Within DFT (r2SCAN), Zr2VGa3 [R-3m] is found to have a density of 7.164 g/cm³, a mean distance to the nearest neighbour of 2.753 Å, a lattice constant a of 5.280 Å, a lattice constant c of 12.75 Å and a mean distance from the Ga site to its 6 nearest neighbours of 2.632 Å. Within r2SCAN+rVV10, Sn2Ge2Se3Te [Pm, monoclinic] (+4.5% [010] uniaxial strain, lateral dimensions fixed) (remark: without LO-TO splitting) is found to have a highest zone-center phonon of 211 cm⁻¹. Within PET-MAD-S 1.6 (machine-learned potential), Pt5PdNb2 [C222, orthorhombic] is found to have a formation energy of -0.66 eV per atom. Within hybrid DFT (HSE06), NiRbPF6 [P3, trigonal] is found to have a density of 2.902 g/cm³, a mean distance to the nearest neighbour of 1.835 Å, a lattice constant a of 6.724 Å, a lattice constant c of 4.226 Å and a mean distance from the P site to its 6 nearest neighbours of 2.295 Å. ScY2Mg [P4/mmm, tetragonal] was studied in DFT (PBEsol) (remark: doubtful: it relaxed to a cell whose proportions differ from the given one's by over 8%), where its density of states within about 0.2 eV of the Fermi level equals 1.560 states/eV per atom, its mean Fermi velocity equals 1.870 10⁵ m/s, its shear modulus (Hill average) equals 18.27 GPa, its Young's modulus (Hill average) equals 48.07 GPa, its elastic constant C11 equals 68.41 GPa and its elastic constant C12 equals 24.21 GPa. CH4 [I-43m, cubic] (at a pressure of 0.5 GPa) was studied in HSE06+D3 (remark: doubtful: two programs disagree under rVV10), where its lattice constant a equals 4.399 Å and its change in volume equals -9.412 %. Experimentally, unstrained InS (Pnnm) has a volume of 23.29 Å³/atom (diffraction). InS [R3m, rhombohedral] (biaxially strained by -3.6% in the (0001) plane) was studied in rev-vdW-DF2, where its volume equals 25.4 Å³ per atom. Within PET-MAD-S 1.6+D3(BJ) (machine-learned potential), InAl4As4Bi [R3m, rhombohedral] (remark: without LO-TO splitting) is found to have a highest zone-center phonon of 386 cm⁻¹.